DFT results

ordered Zr0.25Ti0.75Ni3 in P-3m1, no. 164
functional: r²SCAN
volume: 12 Å³/atom

SnSiO3 in Pm-3m, no. 221
functional: PBE
energy of formation: -1.7 eV/atom

TaO2F in P4/mmm, no. 123, start: r²SCAN
functional: GW (G0W0@r2SCAN)
calculated band gap: 3.6 eV
experimental value: TaO2F (Pm-3m): optical gap = 4.1 eV (powder, diffuse reflectance)

BaAg2GeS4 in I-42m, no. 121
functional: r2SCAN+rVV10
density: 4.95 g/cm³
energy above competing phases: -31 meV/atom
cohesive energy: 4.05 eV/atom
experimental value: density = 4.93 g/cm³ (tetragonal, calculated from X-ray cell)

LiLaRh4B4 in F222
functional: PBE
density: 6.90 g/cm³
energy above competing phases: 60 meV/atom
cohesive energy: 5.91 eV/atom
states at Fermi level: 0.21 per eV per atom

LiLuSiSe4 in Pmn21
functional: a learned potential
height above the crystal of the lowest other structure that a search finds, as a learned potential alone relaxes both: -165 meV per atom

Li4GeSe4 in I-42m
functional: HSEsol
calculated band gap: 3.3 eV

RbY2H7 in Cmmm, no. 65
functional: PBE
net moment: 0.0 μB/atom

VRe6B3 in P63mc
functional: r²SCAN
energy of formation: -0.4 eV/atom

SnP2Se3S3 in R3, no. 146
functional: rev-vdW-DF2
energy of formation: -0.2 eV/atom

NaSr2BrO6 in C2/m, no. 12
functional: r²SCAN
density: 4.98 g/cm³
cohesive energy: 3.86 eV/atom

MnSi2O5 in C2/c
functional: HSE06
net moment: 0.0 μB/atom

Tl2CdGeS4 in I-42m
functional: r2SCAN+rVV10
density: 6.14 g/cm³
energy above competing phases: -1 meV/atom
cohesive energy: 3.37 eV/atom

Ni7B3 in P63mc
functional: PBE
energy of formation: -0.3 eV/atom

Rb3Ag3Bi2 in R-3m, no. 166
functional: r2SCAN+rVV10
net moment: 0.0 μB/atom

RbTcCl5 in C2/c
functional: r2SCAN+rVV10
largest atomic moment: 1.96 μB
magnetisation: 0.00 T
lead of parallel spins over the best other order: -9.2 meV per magnetic atom

Na2ZnSiS4 in I-4, no. 82
functional: HSE06
volume: 22 Å³/atom

SmErCl6 in P-3, no. 147
functional: HSE06
remark: 4f levels left out
calculated band gap: 5.3 eV

ZnThWO6 in Cm, no. 8
functional: HSE06
calculated least direct gap: 3.77 eV

K2Mg(CO3)2 in R-3m, no. 166
functional: r²SCAN
bulk modulus: 64 GPa
experimental value: bulk modulus = 57 GPa (single crystal, synchrotron single-crystal XRD in a diamond-anvil cell)

K3Li2Be6F17 in R3, no. 146
functional: r2SCAN+rVV10
density: 2.55 g/cm³
energy above competing phases: 41 meV/atom
cohesive energy: 4.97 eV/atom

Hf2ON2 in P-3m1, no. 164
functional: HSE06
calculated band gap: 2.8 eV

RbNbF6 in R-3, no. 148
functional: HSE06
calculated band gap: 7.6 eV

Rb2AgGdCl6 in Fm-3m
functional: r2SCAN+rVV10
volume: 30 Å³/atom